According to DFT-PBE, SnPbSSe (P3m1) has a ΔEf of -0.4 eV atom⁻¹.

As measured, W2C (hexagonal) has a formation enthalpy of -0.0912 eV/atom (298 K). According to DFT-PBE, orthorhombic W₂C (#60) (remark: doubtful: it includes the strain energy of another functional's geometry) has a ΔEf of -0.1 eV atom⁻¹.

Experiment gives Si3N4 (P63/m) a formation enthalpy of -828 kJ/mol (powder, 298.15 K, fluorine combustion calorimetry). According to revPBE, β-Si₃N₄ (relaxed from P63) (remark: doubtful: it includes the strain energy of another functional's geometry) has a ΔEf of -0.8 eV atom⁻¹.

At the rev-vdW-DF2 level, WMo2ReS8 (Pmm2) shows a ΔEf of -0.9 eV atom⁻¹.